NaCl-type InTe (at 4 GPa) was studied in DFT (PBEsol), where its density of states within about 0.2 eV of the Fermi level equals 0.407 states/eV per atom.
Ho$_8$FeGa$_3$ (P6$_3$mc, No. 186) was studied in DFT (PBE), where its lattice constant a equals 9.957 Å and its lattice constant c equals 6.914 Å.
Within DFT (r2SCAN), ordered AlAs$_{0.5}$Sb$_{0.5}$ (P$\bar{4}$m2, No. 115) is found to have a bulk modulus of 64 GPa.
Within DFT (PBE), Ba3Al2Si2 (Immm) (-1.5% biaxial strain in the (100) plane) is found to have a volume of 31 Å³/atom. In experiments on unstrained Ba3Al2Si2 (Immm), the volume is 29.86 Å³/atom (diffraction).
Within DFT (PBEsol), PtInAl (F$\bar{4}$3m, No. 216) ((001) in-plane biaxial strain of +1.2%) (remark: without LO-TO splitting) is found to have a highest zone-center phonon frequency of 228 cm-1.
SnSi$_2$Ge$_3$ (I$\bar{4}$m2, No. 119) was studied in PET-OMat-S (machine-learned potential), where its elastic constant C44 equals 48.26 GPa, its Poisson's ratio (Hill average) equals 0.234, its Vickers hardness (empirical estimate) equals 5.837 GPa, its longitudinal speed of sound in a polycrystal equals 4.996 km/s, its transverse speed of sound in a polycrystal equals 2.945 km/s and its elastic Debye temperature equals 335.0 K.
BiAl3O6 (Pm) was studied in DFT (PBE) (remark: doubtful: the gap is so narrow that the bands may be inverted), where its hole mass (harmonic mean over directions) equals 3.255 m_e.
Within SevenNet-l3i5 (machine-learned potential), Hf$_2$ZrO$_6$ (I4/mmm, No. 139) (at 8 GPa) is found to have a volume of 11 Å³/atom.